First-principles data

At the PBEsol level, thortveitite-type zinc pyrovanadate shows a calculated bandgap of 2.19 eV. At the vdW-DF-cx level, Ti2LaKO6 [Pmm2] (in the unit cell of KLaHf2O6) shows a calculated bandgap of 2.21 eV. At the PBE0 level, MgCdZn2O4 [P1] shows a calculated bandgap of 3.21 eV. At the revTPSS level, AlLaSi2O7 [C2] shows a calculated bandgap of 4.77 eV. At the PBE level, rhombohedral perovskite LaAlO3 (in the unit cell of AlInO3) shows a calculated bandgap of 3.25 eV. When unstrained LaAlO3 (R-3c) is measured, the band gap is 5.6 eV (single crystal, optical measurement). According to AM05, CdB2HfO6 [R-3] (at 4.5 GPa) has a calculated bandgap of 4.19 eV. According to PBE, BiCuCs2Br6 [P4/mmm] (in the unit cell of Cs2CuBiI6) has a calculated bandgap of 0.00 eV. At the revPBE level, ordered BiTa0.5Nb0.5O4 [Pm] shows a calculated bandgap of 2.12 eV. At the PBE level, ordered Ta0.25Nb0.75As0.5P0.5 [Cm] (biaxially strained by +1.5% in the (010) plane) shows a calculated bandgap of 0.00 eV. At the SCAN level, AlBN2 [Cmm2] shows a calculated bandgap of 2.82 eV. At the HSE06@PBE level, BaAgF3 [Pm-3m] shows a calculated bandgap of 2.04 eV. According to WC, In2AlP2As [P3m1] has a calculated bandgap of 0.56 eV.